Calculated properties

SnNiCu<sub>2</sub> [P4/mmm, No. 123], -3% uniaxial deformation along [110] by HSE06 hybrid DFT -> V/N 14 Å^3/atom [measured: unstrained SnNiCu2 (Fm-3m): volume 13.26 Å³/atom (diffraction)]
Ti2Cr2N3 [I4/mmm], +4.5% shear strain between [110] and [001] by r2SCAN meta-GGA -> average nearest-neighbor distance ⟨d<sub>NN</sub>⟩ 1.987 Å, d<sub>min</sub>(Cr–first shell) 1.988 Å, distance from Cr to its farthest first-shell neighbor 2.065 Å
PtHfS<sub>3</sub>Te [P3m1, No. 156], +4.5% uniaxial deformation along [0001] by rev-vdW-DF2 -> optical transition energy (median) 2.626 eV, E(ε) − E(0) 3.258 meV/atom, stress along the uniaxial loading direction (positive for tension) 1.032 GPa
MoReTe4 [Pmmn] by TM -> DOS within ~0.4 eV of E<sub>F</sub> 0.388 states/eV per atom
SnNi<sub>4</sub> [R-3m, No. 166], in the unit cell of Cu<sub>4</sub>Sn by DFT-LDA -> DOS within ~0.2 eV of E<sub>F</sub> 1.629 states/eV per atom, spin polarization P close to the Fermi level -64.33 %, maximum atom-resolved spin moment 0.667 μ_B
LiNCO [R3m, No. 160] by mBJ -> computed minimum direct energy gap 7.303 eV
Li<sub>2</sub>UBa<sub>2</sub>S<sub>5</sub> [C2/m, No. 12] by PET-OMat-S+D3(BJ) (machine-learned potential) -> V/N 24 Å^3/atom
C<sub>10</sub>H<sub>10</sub>Br<sub>6</sub>IN<sub>2</sub>P [C2/m, No. 12] by HSE06+D3(BJ) -> m<sub>e</sub>* 0.78 m0
Pb3ZnHg2Te6 [Cmmm] by DFT (PBEsol) -> V/N 30 Å^3/atom
LiMgAsO4 [I-4] by SevenNet-0 (machine-learned potential) -> V/N 14 Å^3/atom
Ru6Co6CuNi3 [Fmm2] by r2SCAN meta-GGA -> DOS within ~0.4 eV of E<sub>F</sub> 0.915 states/eV per atom, spin polarization P close to the Fermi level 0.58 %, maximum atom-resolved spin moment 2.044 μ_B
Y5O7 [C2/m], +1.5% uniaxial strain along [010] by PET-OMat-S (machine-learned potential) -> E(ε) − E(0) 1.792 meV/atom, stress along the uniaxial loading direction (positive for tension) 2.753 GPa